DFT results

## Ca3Ag2 [P4/mbm]
OFR2 results
remark: doubtful: it includes the strain energy of another functional's geometry
energy of formation: -0.24 eV per atom

## Ga5Sr6N [R-3c], Vac_Sr^{0} defect, supercell of 24 atoms
PBEsol results
density of states within about 0.4 eV of the Fermi level: 0.374 states/eV per atom

## Ag3NO3Se [R3c]
r²SCAN results
lattice constant a: 8.460 Å
lattice constant c: 11.56 Å
experiment: a = 8.462, c = 11.372 Å (crystal structure determination)

## Al5In2P4Sb3 [Cm]
PBEsol results
bulk modulus: 65 GPa

## InGa2As3 [C2221], (110) surface, 16.5 Å film
PBEsol results
ionization potential: 4.75 eV

## AgAu3Sr2 (010) [Cm], 7.1 Å thick film
HSE06 results
calculated band gap: 0.00 eV

## Ta2S, two-dimensional structure
r²SCAN results
work function: 3.90 eV

## InS [Pnnm], Ir_S defect, sublattice concentration 1/16
HSE06 results
calculated widest gap near the Fermi level: 1.508 eV
calculated gap between filled and empty levels: 0.000 eV
experiment: undoped InS (orthorhombic, Pnnm): band gap 1.9 eV